First-principles data

compound, symmetry, measured, functional, average volume per atom [Å^3/atom]
SrZrN2, P63/mmc, -, r2SCAN, 14.5
Cs2KAsF6, Fm-3m, -, r²SCAN+rVV10, 19.2
Pd3Cu2Ge4, P63/mmc, -, r2SCAN, 15.8
CsNaSe2, R-3m, -, r2SCAN, 36.2
ISSb2, R-3m, -, rev-vdW-DF2, 31.1
AuCaGa, Pnma, volume = 21.31 Å³/atom (diffraction), r2SCAN, 21.2
PdRb2, Fm-3m, -, r²SCAN+rVV10, 42.5
LaHTe, P4/nmm, -, r²SCAN+rVV10, 22.5